* Cu<sub>2</sub>Ga<sub>2</sub>Al (space group P-3m1): DFT (PBEsol) enthalpy of formation -0.10 eV/atom
* AgRhS<sub>2</sub> (space group R3m): SCAN relative total energy (R-3m phase taken as zero) 49.95 meV per atom
* ordered InAs<sub>0.8</sub>Sb<sub>0.2</sub> (space group I-4m2), uniaxial strain ∥ [001]: +0.8%: PET-OMAD-S+D3(BJ) (machine-learned potential) lowest zone-centre optic mode frequency (negative when imaginary) 34.40 1/cm
* Sn<sub>2</sub>Ge<sub>2</sub>Se<sub>3</sub>Te (space group Pm), uniaxial strain ∥ [010]: +1.5%: r²SCAN+rVV10 V/N 27.0 Å3/atom
* trigonal Se (space group P3121), -3% biaxial strain in the (10-10) plane, other dimensions held: DFT-LDA computed E<sub>g</sub> 0.73 eV; vs observed: unstrained Se (hexagonal, P3121): band gap = 1.74 eV (300 K)
* PtPdNi<sub>2</sub>Si<sub>2</sub> (space group P4mm), uniaxial strain ∥ [001]: +1.6%, transverse dimensions constant: LAK computed E<sub>g</sub> 0.00 eV
* RbKCu<sub>2</sub>Se<sub>2</sub> (space group P-3m1): HSE06 hybrid DFT computed smallest direct gap 1.331 eV
* Ca2Pd (space group I4/mmm): SCAN V/N 28.2 Å3/atom
* Hf<sub>3</sub>N (space group P6<sub>3</sub>22): r2SCAN meta-GGA unit cell dimension a 5.563 Å, lattice constant c 5.186 Å, density 13.13 g/cm³, nearest-neighbor distance averaged over all atoms 2.234 Å, mean interatomic distance between hafnium and its 2 nearest neighbouring atoms 2.234 Å
* Cu3PSe4 (space group P-43m), +1% biaxial strain in the (001) plane: HSE03 V/N 21.0 Å3/atom; vs observed: unstrained Cu3PSe4 (Pmn21): volume = 20.39 Å³/atom (diffraction)
* SnGe<sub>3</sub>STe<sub>3</sub> (space group Pm): r2SCAN meta-GGA bulk modulus K 30 GPa
* In<sub>2</sub>GaAlAs<sub>4</sub> (space group Cm): evGW0@r²SCAN computed E<sub>g</sub> 1.03 eV